DFT results

With r2SCAN, we obtain for PbPtRh<sub>3</sub>Sb<sub>3</sub> (#156) a ΔH<sub>f</sub> of -0.43 eV/atom.
With r2SCAN, we obtain for double perovskite Ba<sub>2</sub>MgO<sub>6</sub>U a ΔH<sub>f</sub> of -3.31 eV/atom. When it is measured, the formation enthalpy is -3245.9 kJ/mol (298.15 K).
Calculations on Hg<sub>2</sub>O<sub>5</sub>Si<sub>2</sub> (#5) with HSE06 yield a ΔH<sub>f</sub> of -2.02 eV/atom.
With r2SCAN, we obtain for Cu<sub>2</sub>ISr<sub>2</sub> (#187) a ΔH<sub>f</sub> of -0.67 eV/atom.
With r2SCAN+rVV10, we obtain for Ca<sub>2</sub>TeZn (#225) a ΔH<sub>f</sub> of -0.66 eV/atom.
With r2SCAN, we obtain for Nb2BeGe (P21/m) a ΔH<sub>f</sub> of -0.34 eV/atom.
With r2SCAN, we obtain for CoCuBe2 (Fm-3m) a ΔH<sub>f</sub> of -0.17 eV/atom.
Calculations on N<sub>3</sub>OTi<sub>4</sub> (#221) with r2SCAN yield a ΔH<sub>f</sub> of -2.10 eV/atom.
Calculations on B<sub>4</sub>Fe<sub>4</sub>Ga (#71) with r2SCAN yield a ΔH<sub>f</sub> of -0.19 eV/atom.
Calculations on Ba<sub>6</sub>BiPb<sub>2</sub> (#107) with r2SCAN yield a ΔH<sub>f</sub> of -0.76 eV/atom.
Calculations on MgHfAs2 (R-3m) with r2SCAN yield a ΔH<sub>f</sub> of -0.94 eV/atom.
With r2SCAN, we obtain for CsO<sub>8</sub>P<sub>2</sub>Ta (#148) a ΔH<sub>f</sub> of -2.68 eV/atom.
Calculations on Ac<sub>2</sub>AgPd<sub>5</sub> (#139) with r2SCAN yield a ΔH<sub>f</sub> of -0.65 eV/atom.
With r2SCAN, we obtain for AlP<sub>2</sub>RbZn (#62) a ΔH<sub>f</sub> of -0.58 eV/atom.
With r2SCAN+U, we obtain for gamma-FeLiO<sub>2</sub> a ΔH<sub>f</sub> of -1.95 eV/atom. As measured, FeLiO2 (alloy, Fm-3m) has a formation enthalpy of -750.7 kJ/mol, or -1.945 eV/atom (solution calorimetry).
With r2SCAN, we obtain for Ta2VC2 (R-3m) a ΔH<sub>f</sub> of -0.62 eV/atom.
Calculations on CaAuZn (Pnma) with r2SCAN yield a ΔH<sub>f</sub> of -0.66 eV/atom.
Calculations on BiKLa<sub>2</sub>O<sub>6</sub> (#164) with r2SCAN yield a ΔH<sub>f</sub> of -2.37 eV/atom.
With r2SCAN, we obtain for RhZr<sub>2</sub> (#12) a ΔH<sub>f</sub> of -0.58 eV/atom.
With r2SCAN+rVV10, we obtain for Na<sub>2</sub>S<sub>4</sub>SnSr (#42) a ΔH<sub>f</sub> of -1.36 eV/atom.
Calculations on Cl<sub>4</sub>O<sub>5</sub>W<sub>2</sub>Zn (#119) with r2SCAN+D4 yield a ΔH<sub>f</sub> of -1.85 eV/atom.
With r2SCAN, we obtain for Be<sub>3</sub>LiRh<sub>6</sub>Si (#187) a ΔH<sub>f</sub> of -0.31 eV/atom.
With PBEsol, we obtain for Ni4PtGaAs (P4/mmm) a ΔH<sub>f</sub> of -0.36 eV/atom.
Calculations on MgBeSe2 (I-42d) with r2SCAN yield a ΔH<sub>f</sub> of -1.16 eV/atom.